Computed values

crystal, symmetry, expt., method, remark, result
SrCu6As4, I4/mmm, -, r²SCAN, -, E_form -0.27 eV atom⁻¹
Sb3O4F, P2/c, -, r2SCAN+rVV10, -, E_form -1.62 eV atom⁻¹
sodium azide, R-3m, -, HSE06, -, calculated band gap E_g 5.35 eV
LaZrTa3O11, C2, -, r²SCAN, -, modulus of elasticity in shear 65 GPa; Young modulus 172 GPa
KPrSiS4, P21, -, DD-RSH-CAM, 4f levels left out, offset of the lowest direct gap above the band gap calculated with DD-RSH-CAM 0.06 eV
K2BeS2, Ibam, -, HSE06, -, calculated direct band gap 4.66 eV
CeCrN2, Pnma, -, r²SCAN, -, E_form -1.28 eV atom⁻¹
Pd2PbBi, Cm, -, r2SCAN+rVV10, -, E_form -0.29 eV atom⁻¹
FeCrTeO6 (110) surface, P4_2nm, -, r2SCAN+U, -, E_vac − E_VBM 7.12 eV
wurtzite-stannite Cu2MnGeS4 (010) surface, -, -, r²SCAN, -, surface energy γ 0.26 J/m²
Ti2GeN (10-10) surface, P6_3/mmc, -, r²SCAN, -, WF 3.57 eV
perovskite erbium manganite, -, "ErMnO3 (hexagonal, P63cm): band gap = 1.6 eV (approximate value)", HSE06, 4f levels left out, calculated direct band gap 2.87 eV
CaRu3O12, Cc, -, r²SCAN, -, cell volume per atom 18.7 Å^3/atom
zinc-blende indium(III) arsenide, F-43m, "shear modulus = 28 GPa, Young's modulus = 74 GPa", r2SCAN+rVV10, -, modulus of elasticity in shear 28 GPa; Young modulus 73 GPa
Ag6SbF12 (0001) surface, R-3, -, r²SCAN, -, WF 6.18 eV
SrP2, Pna2_1, SrP2 (P21/c): smallest direct gap = 1.5 eV (UV-vis spectroscopy), HSE06, -, calculated direct band gap 1.83 eV